First-principles data

In the lab, unstrained MgCl2 (P-3m1) shows a = 3.641, c = 5.927 Å (diffraction). CdI2-type MgCl2 ((0001) biaxial strain, ε∥ = +1%) was studied in rVV10, where its unit-cell parameter a equals 3.693 angstrom and its lattice parameter c equals 5.732 angstrom. Within rev-vdW-DF2, selenium-site arsenic (As_Se) (site 3 of 3) in trigonal ordered WS0.5Se1.5 [P3m1, No. 156] (As doping level: 8.33%) is found to have a unit-cell parameter a of 3.273 angstrom, a lattice parameter c of 12.80 angstrom, a ⟨dNN⟩ (dopant site, 3-fold coordination) of 2.546 angstrom and a change in cell volume per atom of -0.596 %. hexagonal Mn3 Sn1 [P6_3/mmc, No. 194] was studied in PBEsol, where its unit-cell parameter a equals 5.367 angstrom and its lattice parameter c equals 4.248 angstrom. Phosphorus-site selenium (Se_P) in orthorhombic Br1 Hg1 P1 Sr1 [Pmm2, No. 25] (1-in-8 replacement) was studied in PBE, where its unit-cell parameter a equals 4.590 angstrom, its b equals 6.074 angstrom, its lattice parameter c equals 4.574 angstrom, its ⟨dNN⟩ (dopant site, 2-fold coordination) equals 2.706 angstrom and its change in cell volume per atom equals -0.162 %. Within PBE, hafnium-site lead (Pb_Hf) in rhombohedral C1 Hf1 N1 Zr1 [R3m, No. 160] (1-in-7 replacement) is found to have a unit-cell parameter a of 3.312 angstrom, a lattice parameter c of 16.15 angstrom, a ⟨dNN⟩ (dopant site, 6-fold coordination) of 2.509 angstrom and a change in cell volume per atom of 3.058 %. orthorhombic ordered In0.5Al0.5P [Pmc2_1, No. 26] was studied in PBEsol, where its unit-cell parameter a equals 3.996 angstrom, its b equals 6.924 angstrom, its lattice parameter c equals 6.575 angstrom, its volumetric mass density equals 3.719 g/cm^3, its average nearest-neighbor distance ⟨dNN⟩ equals 2.408 angstrom and its shortest interatomic distance equals 2.361 angstrom. Niobium-site tungsten (W_Nb) in tetragonal Nb1 P1 S4 [I-4, No. 82] (1-in-8 replacement) was studied in PBEsol, where its unit-cell parameter a equals 5.611 angstrom, its lattice parameter c equals 9.343 angstrom, its ⟨dNN⟩ (dopant site, 4-fold coordination) equals 2.235 angstrom and its change in cell volume per atom equals 0.308 %. In experiments on unstrained Cs1 La1 S2 (α-NaFeO2 type, R-3m), a = 4.306, c = 24.08 Å (X-ray diffraction). rhombohedral Cs1 La1 S2 [R-3m, No. 166] (with +2% equibiaxial strain parallel to (0001) in the ordered crystal's frame) was studied in PBEsol, where its unit-cell parameter a equals 4.368 angstrom and its lattice parameter c equals 23.44 angstrom. trigonal C2 Ge1 Pb1 [P3m1, No. 156] was studied in PBEsol, where its unit-cell parameter a equals 3.467 angstrom and its lattice parameter c equals 11.47 angstrom. In experiments on PbO (P4/nmm), a = 3.947 Å (litharge (red, α, B10 type)) and the density is 9.13 g/cm³ (α). alpha-PbO [P4/nmm] was studied in rev-vdW-DF2, where its unit-cell parameter a equals 4.033 angstrom, its lattice parameter c equals 5.038 angstrom, its volumetric mass density equals 9.047 g/cm^3, its average nearest-neighbor distance ⟨dNN⟩ equals 2.341 angstrom and its mean interlayer spacing ⟨d⟩ equals 5.038 angstrom. Ta2NbVO10 [Pm] was studied in r2SCAN, where its unit-cell parameter a equals 3.922 angstrom, its b equals 3.780 angstrom, its lattice parameter c equals 12.70 angstrom and its conventional-cell β equals 90.00 degrees. Experiment gives Ir (Fm-3m) a = 3.84 Å. fcc Ir [Fm-3m, No. 225] was studied in r2SCAN, where its unit-cell parameter a equals 3.854 angstrom. Phosphorus-site tin (Sn_P) (site 1 of 2) in monoclinic Al3 As3 Ga2 In1 P3 [Cm, No. 8] (1-in-9 replacement) was studied in PBEsol, where its unit-cell parameter a equals 6.969 angstrom, its b equals 11.97 angstrom, its lattice parameter c equals 6.948 angstrom, its ⟨dNN⟩ (dopant site, 4-fold coordination) equals 2.614 angstrom and its change in cell volume per atom equals 2.034 %. Antimony-site tellurium (Te_Sb) (site 3 of 5) in rhombohedral ordered In0.8Ga0.2Sb [R3m, No. 160] (Te doping level: 20%) was studied in r2SCAN, where its unit-cell parameter a equals 4.655 angstrom, its lattice parameter c equals 56.47 angstrom, its ⟨dNN⟩ (dopant site, 4-fold coordination) equals 2.936 angstrom and its change in cell volume per atom equals 3.972 %. Within r2SCAN, aluminum-site mercury (Hg_Al) (site 1 of 4) in trigonal Al2 Ga1 Sb3 [P3m1, No. 156] (Hg doping level: 6.25%) is found to have a unit-cell parameter a of 4.347 angstrom, a lattice parameter c of 21.61 angstrom, a ⟨dNN⟩ (dopant site, 4-fold coordination) of 2.779 angstrom and a change in cell volume per atom of 0.487 %. Within PBE+D3(BJ), HfSeTe [P3m1] is found to have a unit-cell parameter a of 3.792 angstrom, a lattice parameter c of 6.363 angstrom, a volumetric mass density of 8.068 g/cm^3, an average nearest-neighbor distance ⟨dNN⟩ of 2.734 angstrom and a mean interlayer spacing ⟨d⟩ of 6.363 angstrom. Cadmium-site aluminum (Al_Cd) in rhombohedral Cd1 Ge1 N2 [R3m, No. 160] (1-in-7 replacement) was studied in PBE, where its unit-cell parameter a equals 3.354 angstrom, its lattice parameter c equals 16.94 angstrom, its ⟨dNN⟩ (dopant site, 4-fold coordination) equals 1.916 angstrom and its change in cell volume per atom equals -2.386 %. In substituting for Si (site 1 of 5) in SnSi5Ge5C [Pm] (1 in 10) was studied in PBEsol, where its unit-cell parameter a equals 6.728 angstrom, its b equals 3.839 angstrom, its lattice parameter c equals 9.609 angstrom, its ⟨dNN⟩ (dopant site, 4-fold coordination) equals 2.523 angstrom and its change in cell volume per atom equals 2.424 %. Indium-site aluminum (Al_In) in cubic Au2 In1 Lu1 [Fm-3m, No. 225] (Al doping level: 12.5%) was studied in r2SCAN, where its unit-cell parameter a equals 6.848 angstrom, its ⟨dNN⟩ (dopant site, 8-fold coordination) equals 2.791 angstrom and its change in cell volume per atom equals -0.953 %. Within r2SCAN, monoclinic Ir3 O8 Ru1 [C2/m, No. 12] is found to have a unit-cell parameter a of 9.000 angstrom, a b of 6.324 angstrom, a lattice parameter c of 4.501 angstrom and a conventional-cell β of 90.05 degrees. Within PBE, zinc-site silver (Ag_Zn) (site 1 of 2) in 4H-ZnS (1-in-16 replacement) is found to have a unit-cell parameter a of 3.851 angstrom, a lattice parameter c of 12.69 angstrom, a ⟨dNN⟩ (dopant site, 4-fold coordination) of 2.478 angstrom and a change in cell volume per atom of 0.896 %. Measurements on Fe2 Si2 Y1 (I4/mmm) find a = 3.91, c = 9.92 Å (powder). tetragonal Fe2 Si2 Y1 [I4/mmm, No. 139] was studied in PBEsol, where its unit-cell parameter a equals 3.917 angstrom and its lattice parameter c equals 9.440 angstrom. Measurements on LaCuO2 (R-3m) find a = 3.83, c = 17.1 Å (diffraction). Within PBE, delafossite LaCuO2 [R-3m] is found to have a unit-cell parameter a of 3.860 angstrom, a lattice parameter c of 17.08 angstrom, a volumetric mass density of 5.299 g/cm^3, an average nearest-neighbor distance ⟨dNN⟩ of 1.979 angstrom and a shortest interatomic distance of 1.821 angstrom. Within PBE+D3(BJ), In substituting for Nb in NbW3Te8 [Pm] (1 in 4) is found to have a unit-cell parameter a of 6.372 angstrom, a b of 3.510 angstrom, a lattice parameter c of 13.42 angstrom, a ⟨dNN⟩ (dopant site, 8-fold coordination) of 2.963 angstrom and a change in cell volume per atom of 1.299 %.